First-principles data

| Formula | Symmetry | Case | Functional | Remark | Result | lab value |
|---|---|---|---|---|---|---|
| TiRu2PtAl2 | Cmmm | - | GGA-PBEsol | - | lowest optical phonon at the zone centre (negative if imaginary) 116.2 cm⁻¹ | - |
| Zr2TiS2Se4 | P3m1 | - | r2SCAN+rVV10 | doubtful: the gap is so narrow that the bands may be inverted | hole mass (harmonic mean over directions) 0.269 m_e | - |
| Pb2Ge3S2Se3 | R3m | under 0.5 GPa pressure | r²SCAN | without LO-TO splitting | highest zone-center phonon 244 cm⁻¹ | - |
| CsAcSe2 | P63/mmc | +1.6% (11-20) biaxial strain | r²SCAN | without LO-TO splitting | highest zone-center phonon 166 cm⁻¹ | - |
| MgPbSe2 | P-3m1 | - | vdW-DF3-opt2 | - | formation energy -0.89 eV per atom | - |
| BaNi2Ga2 | C2/m | - | r²SCAN | - | formation energy -0.36 eV per atom | - |
| Zn5Se2Te3 | R3m | - | r²SCAN | without LO-TO splitting | highest zone-center phonon 225 cm⁻¹ | - |
| Ti3NbC2N2 | Pmm2 | - | LAK | - | density of states within about 0.2 eV of the Fermi level 0.443 states/eV per atom; spin polarisation near the Fermi level 2.88 %; largest spin moment on one atom 0.465 μB | - |
| monoclinic wolframite-type copper(II) tungstate | P2/c | - | GGA-PBEsol | not the ground state | volume 10.7 Å³ per atom | CuWO4 (P-1): volume 11.10 Å³/atom (diffraction) |
| CsNdO2 | R-3m | under 8 GPa pressure | GGA-PBEsol | - | lowest optical phonon at the zone centre (negative if imaginary) 60.24 cm⁻¹ | - |
| AgZn5 | P-62m | - | r²SCAN | - | lattice constant a 4.816 Å; lattice constant c 4.332 Å; density 8.296 g/cm³; mean distance to the nearest neighbour 2.687 Å | - |
| Ta2TiNb3 | R-3m | lattice fixed to that of Ta2Nb3V | mBEEF | - | density of states within about 0.2 eV of the Fermi level 1.138 states/eV per atom | - |